TiB in Pnma
functional: r²SCAN+rVV10
unit cell dimension a: 6.092 Å
b-axis length: 3.044 Å
unit-cell parameter c: 4.549 Å
observed: a = 6.12, b = 3.06, c = 4.56 Å (diffraction, on the paper's own axes)

skutterudite Ru$_{4}$LaSb$_{12}$
functional: r²SCAN0
unit cell dimension a: 9.245 Å
observed: a = 9.27 Å (X-ray diffraction)

rhombohedral trinickel disulphide
functional: HSE
net spin moment: 0.00 μB/atom

zinc-blende AlP in F-43m
functional: PET-OMATPES (a learned potential that was trained on r²SCAN), at its own relaxed structure and not DFT's
E$_{f}$: -0.74 eV/atom
observed: formation enthalpy = -39.8 kcal/mol (298 K)